With SG4, we obtain for W substituting for Pd (site 2 of 2) in D024 TiPd3 (P63/mmc) (1 in 36) (remark: doubtful: it includes the strain energy of another functional's geometry) a substitutional energy of 2.36 eV.
With PBEsol, we obtain for a Ge dopant on an Al site in ordered In0.5Al0.5P0.5As0.5 (I212121, No. 24) (1 in 8) a substitutional energy of 1.69 eV.
Calculations on ScHf2Zn9(100) (C2/m, No. 12) (12.5 Å film) with SevenNet-0 (machine-learned potential) yield a specific surface energy of 1.25 J/m^2.
Calculations on a Mg dopant on a Mn site in L12 MnNi3 (25% Mg) with LDA yield a density of states within about 0.4 eV of the Fermi energy of 1.259 states/eV per atom, a spin polarization P close to the Fermi level of 27.42 %, a net μ_spin per cell of 11.24 μ_B and a highest spin magnetic moment among all atomic sites of 2.521 μ_B.
Experiment gives undoped Ga2S3 (Cc) a band gap of 3.2 eV. Calculations on an Au dopant on a Ga site (site 1 of 2) in monoclinic gallium(III) sulfide (1 in 24) with HSE06 yield a theoretical widest band gap in the vicinity of the Fermi level of 2.232 eV and a theoretical E_gap (HOMO-LUMO) of 0.637 eV.
Calculations on TaNbN (P-3m1, No. 164) with MACE-MPA-0 (machine-learned potential) yield a Voigt–Reuss–Hill shear modulus of 72.26 GPa, a Young's modulus (Voigt–Reuss–Hill average) of 199.6 GPa, a stiffness matrix element C11 of 397.8 GPa, a stiffness matrix element C12 of 172.4 GPa, a stiffness matrix element C13 of 226.6 GPa and a stiffness matrix element C33 of 520.5 GPa.
With LDA, we obtain for a neutral Te monovacancy in NiTeS2 (R-3m, No. 166) (28-atom cell) a density of states within about 0.4 eV of the Fermi energy of 0.599 states/eV per atom.
Measurements on undoped TiS3 (P21/m) find an optical gap of 1.0 eV (rounded literature value). With vdW-DF2, we obtain for a Lu dopant on a Ti site in TiS3 (titanium trisulfide) (P21/m, No. 11) (1 in 8) a theoretical widest band gap in the vicinity of the Fermi level of 0.491 eV and a theoretical E_gap (HOMO-LUMO) of 0.000 eV.
With AM05, we obtain for a neutral Se monovacancy in Ga2SSe2 (I41md, No. 109) (30-atom cell, from the pure elements) (remark: doubtful: it includes the strain energy of another functional's geometry) a ΔEf of 1.98 eV.
With PET-OMAD-S (machine-learned potential), we obtain for La3Ir2PtSn3(10-10) (P-62m, No. 189) (13.0 Å film) a specific surface energy of 1.03 J/m^2.
Calculations on a neutral Mg vacancy in MgSe2 (Pnnm) (24-atom cell) with optB88-vdW yield a highest spin magnetic moment among all atomic sites of 0.000 μ_B.
Calculations on Sc8AlInSe2S4 (C2/m) with vdW-DF3-opt2 yield a theoretical Eg of 0.00 eV.
With optB88-vdW, we obtain for a Nb dopant on a Pt site in Ba4PtO6 (R-3c, No. 167) (1 in 4) (remark: doubtful) a net μ_spin per cell of 0.001 μ_B and a highest spin magnetic moment among all atomic sites of 0.000 μ_B.
With r²SCAN, we obtain for a (001) film of Sc3Se (about 8 Å thick, with In for the outermost Sc) a density of states within about 0.2 eV of the Fermi energy of 0.687 states/eV per atom.
Calculations on a Ni dopant on a Cr site in CrAuF6 (R-3, No. 148) (1 in 4) with HSE06 yield a theoretical widest band gap in the vicinity of the Fermi level of 0.271 eV, a theoretical E_gap (HOMO-LUMO) of 0.000 eV, a net μ_spin per cell of 8 μ_B and a highest spin magnetic moment among all atomic sites of 2.220 μ_B.
With LDA, we obtain for Ca4Sn2S3O5 (Pm, No. 6) (remark: doubtful) a directional harmonic mean hole mass ⟨1/mh*⟩⁻¹ of 0.742 m0.
With PET-MAD-S 1.6+D3(BJ) (machine-learned potential), we obtain for Ac2S2Te (P-3m1, No. 164) a Voigt–Reuss–Hill shear modulus of 18.49 GPa, a Young's modulus (Voigt–Reuss–Hill average) of 49.18 GPa, a stiffness matrix element C11 of 72.11 GPa, a stiffness matrix element C12 of 43.04 GPa, a stiffness matrix element C13 of 38.36 GPa and a stiffness matrix element C33 of 56.13 GPa.
With HSE06, we obtain for a (100) surface slab of Y4ScSb5 (about 14 Å thick ({310} on the underlying cubic axes)) a theoretical Eg of 0.00 eV.
With TM, we obtain for RuRhTe4 (P21/c) a density of states within about 0.4 eV of the Fermi energy of 0.539 states/eV per atom.
Calculations on P substituting for N (site 3 of 3) in WMo4N5 (P-6m2) (1 in 20) with HSE06 yield a density of states within about 0.4 eV of the Fermi energy of 0.409 states/eV per atom.
Calculations on a two-dimensional structure of V2CdCl6 (C2/m, No. 12) (1 layer) with rVV10 (remark: not the ground state) yield an electron affinity of 3.91 eV.
Calculations on Rb2SiH5F (I4mm, No. 107) with revTPSS (remark: doubtful: it includes the strain energy of another functional's geometry) yield an E_form of -0.76 eV per atom.
Calculations on La6IrRhO14 (C2/m, No. 12) with HSE06 yield a highest spin magnetic moment among all atomic sites of 1.387 μ_B.
Calculations on Ta3NbRu12 (Im-3m) with PBEsol yield a volume per atom of 14.3 A^3/atom.
With PBEsol, we obtain for Pd8NiPt3 (P1, No. 1) a mean separation ⟨d⟩ between platinum and its 11 closest neighbors of 2.722 Å.
Calculations on VMo4Si10 (I4/mmm, No. 139) with PBEsol+DMFT yield a largest long-lived d-shell local moment in the paramagnetic state of 0.197 μ_B and a max. d-shell μ_inst of 1.817 μ_B.
Calculations on Cl substituting for Se (site 6 of 6) in YTlP2Se6 (P21) (4.17% Cl) with MGGAC yield a net μ_spin per cell of 1.006 μ_B and a highest spin magnetic moment among all atomic sites of 0.185 μ_B.
With PBEsol, we obtain for MnGa3 (P42/mnm, No. 136) a volume per atom of 15.9 A^3/atom.
Calculations on FrMnBr3 (P63/mmc, No. 194) with PBEsol (remark: not the ground state) yield a magnetic moment per atom of 1.00 μ_B/atom.
With r2SCAN+rVV10, we obtain for NbPtSi(001) (Pnma, No. 62) (3.7 Å film) a density of states within about 0.2 eV of the Fermi energy of 0.670 states/eV per atom.
Calculations on neutral interstitial Ti in ScZrTi2P2 (I4mm, No. 107) (30-atom cell) with r²SCAN yield a max. displacement of host atoms of 0.407 Å.
Calculations on rock-salt cerium monoxide(110) (12.2 Å film) with PBEsol yield a specific surface energy of 1.77 J/m^2.